Calculated properties

With MACE-MPA-0 (machine-learned potential), we obtain for V4MnIr5 [P4/mmm] a volume of 13.9 Å³ per atom. Calculations on C3Si [Pmma, No. 51] (+4.5% biaxial strain in the (001) plane) with DFT (LDA) yield a volume of 8.5 Å³ per atom. With DFT (r2SCAN), we obtain for NiCuSn [Imma, No. 74] (at 4.5 GPa) a volume of 13.9 Å³ per atom. With DFT (LDA), we obtain for GaSb5 [C2/c] (at 6 GPa) a volume of 23.9 Å³ per atom. Calculations on Ni3Ag2PtCu9 [Cm] with DFT (PBEsol) yield a volume of 12.3 Å³ per atom. Calculations on PtAuSb2 [P-3m1] with PET-OMat-S (machine-learned potential) yield a volume of 23.0 Å³ per atom. Calculations on Y2N [P63mc, No. 186] with DFT (PBEsol) yield a volume of 20.3 Å³ per atom. In experiments on LaSb (Fm-3m), the volume is 34.17 Å³/atom (diffraction). Calculations on lanthanum antimonide [F-43m, No. 216] with DFT (r2SCAN) yield a volume of 48.1 Å³ per atom. With DFT (r2SCAN), we obtain for Sr2Ti2Sb2OF2 [I4/mmm, No. 139] a volume of 19.7 Å³ per atom. Calculations on Pd3Ta2S8 [P-3m1] with r2SCAN+D3(BJ) yield a volume of 24.0 Å³ per atom. With DFT (LDA), we obtain for Pb2SnTiO6 [Fm-3m, No. 225] a volume of 12.4 Å³ per atom. When CaTe2O5 (P21/c) is measured, the volume is 16.87 Å³/atom (293 K, diffraction). With MACE-MPA-0+D3(BJ) (machine-learned potential), we obtain for CaTe2O5 [C2/c, No. 15] a volume of 16.5 Å³ per atom. With hybrid DFT (HSE06), we obtain for KMgBiF6 [P312, No. 149] (at 3 GPa) a volume of 16.2 Å³ per atom. With DFT (r2SCAN), we obtain for FePbGe [P4/mbm] a volume of 19.0 Å³ per atom. Calculations on Ta6PdSn [P3] with DFT (r2SCAN) yield a volume of 17.9 Å³ per atom. Calculations on Sb2STe2 [P2/m, No. 10] with r2SCAN+rVV10 yield a volume of 30.2 Å³ per atom. In the lab, C5H8F4N2O (C2/c) at ambient pressure shows a volume of 9.04 Å³/atom (93 K, diffraction). With rVV10, we obtain for C5H8F4N2O [C2/c] (at 1 GPa) a volume of 8.2 Å³ per atom. As measured, C10H12Br2CuN4O2 (P-1) at ambient pressure has a volume of 10.84 Å³/atom (123 K, diffraction). Calculations on C10H12Br2CuN4O2 [P-1, No. 2] (at 4 GPa) with HSE06+D3(BJ) yield a volume of 9.0 Å³ per atom. With DFT (PBEsol), we obtain for Cu3Co4Ni5 [Pmm2, No. 25] (at 20 GPa) a volume of 9.8 Å³ per atom. With DFT (r2SCAN), we obtain for Ti3TaAl2N2 [P-3m1, No. 164] (-1% uniaxial strain along [11-20]) a volume of 13.2 Å³ per atom. With MACE-MPA-0 (machine-learned potential), we obtain for Ti3In [P4/mmm, No. 123] (remark: doubtful: it relaxed to a cell whose proportions differ from the given one's by over 8%) a volume of 18.3 Å³ per atom. In experiments on Se (P21/c), the volume is 29.81 Å³/atom (299 K, diffraction). With rev-vdW-DF2, we obtain for selenium [C2/c, No. 15] a volume of 28.5 Å³ per atom. Calculations on WTa [Cmme] with SCAN yield a volume of 16.4 Å³ per atom. With DFT (PBEsol), we obtain for Ba2Li6In [P-3m1, No. 164] (+3% uniaxial strain along [0001]) a volume of 28.1 Å³ per atom. Calculations on TiPtS4 [P-3m1, No. 164] with HSE06+D3 yield a volume of 19.4 Å³ per atom. Calculations on MgMnRu4Ga2 [P4/mmm] (at 7.5 GPa) with GAM (remark: doubtful) yield a volume of 13.6 Å³ per atom. With DFT (PBEsol), we obtain for Mo4IrRhCo2 [P4/mmm, No. 123] a volume of 13.5 Å³ per atom. With PET-OMat-S+D3(BJ) (machine-learned potential), we obtain for antiperovskite Li3SeH a volume of 11.2 Å³ per atom. In experiments on BaSe (Fm-3m), the volume is 35.94 Å³/atom (diffraction). With PET-OMat-S (machine-learned potential), we obtain for BaSe [P63mc] a volume of 44.6 Å³ per atom. With PET-OMat-S (machine-learned potential), we obtain for Fe6Sc2N [P4/mmm, No. 123] a volume of 12.2 Å³ per atom. Experimentally, WC (P-6m2) has a volume of 10.32 Å³/atom (diffraction). With DFT (r2SCAN), we obtain for tungsten carbide [P4/nmm, No. 129] a volume of 10.5 Å³ per atom. Calculations on Fe5Co2Pt [R3m, No. 160] (+1.5% biaxial strain in the (0001) plane) with DFT (PBEsol) yield a volume of 11.9 Å³ per atom.